## WSSe in P-6m2
PBE results
theoretical electronic band gap: 0.56 eV
lab value: WSSe (P3m1): optical gap 1.9 eV (film, 1 layer, 0 K, photoluminescence)

## Be2MnScSi2 in P-3m1, at 4 GPa
LDA results
theoretical electronic band gap: 0.00 eV